Task: estimate the HSE06 result for BeAs2 in C2/c, #15 (at a pressure of 8 GPa).
Answer: a 10.36 Å, b-axis lattice constant 10.36 Å, cell parameter along the c axis 8.121 Å, crystal density 5.114 g/cm^3, average nearest-neighbour interatomic distance 2.159 Å and distance from beryllium to the closest atom in its first coordination shell 2.137 Å

Task: estimate the r2SCAN result for BiVF6 in Fm-3m, #225.
Answer: mean atomic volume 18 Å3/atom

Q: What does TPSS give for Mg2SnBeSe4 in C2/m, #12?
A: The calculated minimum direct band gap is 1.520 eV.

Q: What does LDA give for W3Ta2NbAl2 in Pm, #6?
A: The density of electronic states g(E) within roughly 0.2 eV on either side of the Fermi level is 0.919 states/eV per atom.

Task: estimate the MS-PBEl result for Sc3Fe2Cu in P4/mmm, #123 (remark: doubtful: it includes the strain energy of another functional's geometry).
Answer: formation energy -0.1 eV per atom

Q: What does HSE06@PBE give for LiSrH3 in Pm-3m (on the lattice of LiBaH3)?
A: The calculated minimum direct band gap is 4.054 eV.

Task: estimate the evGW@r2SCAN result for HfAl2F8 in C2/m, #12.
Answer: calculated band-gap energy 7.6 eV

Task: estimate the PET-MAD-S 1.6 (machine-learned potential) result for B5AlN4P2 in R3, #146 ((0001)-plane biaxial strain: +0.5%).
Answer: mean atomic volume 9 Å3/atom

Task: estimate the HSE06 result for CsAuS2O8 in P-1, #2 (remark: doubtful: two programs disagree under PBEsol).
Answer: b-axis lattice constant 5.348 Å

Task: estimate the rVV10 result for C17H22O5S in P1, #1 (at a pressure of 1.5 GPa).
Answer: a 7.235 Å, b-axis lattice constant 7.871 Å, cell parameter along the c axis 8.212 Å, crystal density 1.529 g/cm^3, average nearest-neighbour interatomic distance 1.160 Å and distance from sulfur to the closest atom in its first coordination shell 1.839 Å
Measurements on C17H22O5S (P1) find a = 7.61, b = 8.278, c = 8.347 Å (single crystal, 100 K, single-crystal X-ray diffraction, on the paper's own axes).

Q: What does r2SCAN give for Co7Al in Fm-3m, #225 ((001)-plane biaxial strain: +0.8%)?
A: The crystal density is 8.193 g/cm^3, the average nearest-neighbour interatomic distance is 2.498 Å, the distance from cobalt to the closest atom in its first coordination shell is 2.498 Å, the maximum distance from Co to its first-shell neighbors is 2.524 Å and the out-of-plane strain ε⊥ for the (001) orientation is -1.313 %.

Q: What does r2SCAN+D3(BJ) give for C2H7N3O2 in P-1 (-2.4% biaxial strain in the (010) plane) (remark: doubtful)?
A: The direction-averaged hole mass mh (harmonic mean) is 3.393 m_e.

Q: What does HSE06+D3 give for Ga5H9 in I4mm (at 0.5 GPa)?
A: The calculated minimum direct band gap is 3.344 eV and the median of the energy distribution of optical transitions is 6.314 eV.

Task: estimate the PET-OMAD-S (machine-learned potential) result for Ti2Ta5 in I4/mmm, #139 ((100)-plane biaxial strain: -3.6%).
Answer: mean atomic volume 17 Å3/atom

Task: estimate the PBEsol result for VMnFeGa in P42/mmc, #131.
Answer: crystal density 8.368 g/cm^3 and average nearest-neighbour interatomic distance 2.462 Å

Q: What does GFN1-xTB (tight binding) give for Ga2AlPAs2 in P3m1?
A: The elastic modulus C44 is 28.37 GPa, the VRH Poisson's ratio is 0.275, the HV (empirical estimate) is 4.883 GPa, the longitudinal wave velocity of the polycrystalline aggregate is 4.966 km/s, the isotropic aggregate VS is 2.767 km/s and the elastic Debye temperature θD is 323.7 K.

Task: estimate the BEEF-vdW result for C6H2Al2Cl2O4 in P-1.
Answer: CBM effective mass 2.03 m_e

Task: estimate the PBEsol result for ZrCrSi4C6 in Pmm2, #25.
Answer: formation energy 0.0 eV per atom

Task: estimate the r2SCAN result for Pb2BiTaO6 in Pmm2, #25.
Answer: mean atomic volume 17 Å3/atom

Task: estimate the PBEsol result for W5TiN6 in P3m1, #156.
Answer: density of electronic states g(E) within roughly 0.4 eV on either side of the Fermi level 0.581 states/eV per atom

Task: estimate the r2SCAN+D3(BJ) result for C4H4Cl2HgN2 in C2/c, #15.
Answer: formation energy -0.2 eV per atom

Task: estimate the PET-OMat-S (machine-learned potential) result for UAsS in P4/nmm, #129.
Answer: elastic modulus C44 57.49 GPa, VRH Poisson's ratio 0.249, longitudinal wave velocity of the polycrystalline aggregate 4.139 km/s, isotropic aggregate VS 2.394 km/s and elastic Debye temperature θD 291.6 K

Q: What does rMS-RPBEl give for Pt3Ni2GeSi4 in Amm2 (remark: doubtful: it includes the strain energy of another functional's geometry)?
A: The formation energy is -0.3 eV per atom.

Task: estimate the PET-OMAD-S+D3(BJ) (machine-learned potential) result for β-BeO (+1% equibiaxial strain in (001), other strain components zero).
Answer: softest optical mode frequency at q = 0 (negative if unstable) 164.2 1/cm

Q: What does r2SCAN0 give for C2As2F12N2Te4 in P21/c (at 0.5 GPa)?
A: The calculated minimum direct band gap is 2.964 eV.

Task: estimate the HSEsol result for BaMn2Pb2 in I4/mmm, #139.
Answer: calculated band-gap energy 0.0 eV

Task: estimate the LDA result for SrHg2Ga2 in P4/nmm (+2% biaxial strain in the (110) plane) (remark: doubtful).
Answer: density of electronic states g(E) within roughly 0.2 eV on either side of the Fermi level 0.366 states/eV per atom

Q: What does TASK give for MgBe3Se4 in P-43m (+3% biaxial strain in the (001) plane, other dimensions held)?
A: The direction-averaged hole mass mh (harmonic mean) is 0.569 m_e.

Q: What does r2SCAN give for Cu3Al2Sn in Amm2, #38 (at the lattice parameters of Cu3In2Sn)?
A: The density of electronic states g(E) within roughly 0.2 eV on either side of the Fermi level is 0.359 states/eV per atom.

Task: estimate the PET-OMAD-S (machine-learned potential) result for Ag3AsS4 in I-42m, #121 (remark: without LO-TO splitting).
Answer: highest Γ-point phonon frequency 348 1/cm

Task: estimate the r2SCAN result for Fe7Ni2 in P-3m1.
Answer: density of electronic states g(E) within roughly 0.2 eV on either side of the Fermi level 0.613 states/eV per atom, spin polarization near EF -56.60 % and largest single-site spin moment (m_max) 3.075 μ_B

Q: What does HSE06 give for In4Ga2Sb3As3 in P-4m2, #115 (remark: doubtful: it includes the strain energy of another functional's geometry)?
A: The formation energy is -0.3 eV per atom.